1. PbCdS₂ (R3̄m): DFT (PBE) cell volume per atom 23.9 Å3/atom
2. inverse perovskite Ba₃PbO: DFT (PBEsol) cell volume per atom 32.4 Å3/atom [experiment: volume 32.54 Å³/atom (diffraction)]
3. AgGaSeTe (Cm), [001] axis strained uniaxially by -2.4%: DFT (PBEsol) cell volume per atom 21.9 Å3/atom
4. SiGe (P3m1), -0.8% (0001) biaxial strain: GFN1-xTB (tight binding) cell volume per atom 22.8 Å3/atom
5. CuSbI₄ (P2/m): DFT (LDA) cell volume per atom 32.5 Å3/atom
6. tetragonal HfH₂: DFT (PBEsol) cell volume per atom 8.4 Å3/atom [experiment: volume 8.79 Å³/atom (diffraction)]
7. In₃PAs₂ (Imm2): DFT (LDA) cell volume per atom 26.7 Å3/atom
8. FeNiB2 (Pmc21): DFT (PBEsol) cell volume per atom 7.7 Å3/atom
9. Pb₂SSe (P4/mmm), -1.2% (001) biaxial strain: SCAN cell volume per atom 27.2 Å3/atom
10. SnSiGe2 (R3m): SevenNet-0 (machine-learned potential) cell volume per atom 25.5 Å3/atom
11. MnGa₄ (Im3̄m), +1.2% (001) biaxial strain: MACE-MPA-0 (machine-learned potential) cell volume per atom 18.2 Å3/atom
12. CdZn4Se5 (I-4m2), -1% biaxial strain in the (100) plane: PBE+D3 cell volume per atom 23.7 Å3/atom